formula	symmetry	case	expt.	functional	volume [Å³ per atom]
antiperovskite SnCa<sub>3</sub>O	Pm-3m	[111] axis strained uniaxially by -4.5%	unstrained SnCa3O (Pm-3m): volume = 22.59 Å³/atom (diffraction)	r2SCAN	21.7
SnPdTi<sub>6</sub>	Pm-3	-	-	mBEEF	16.7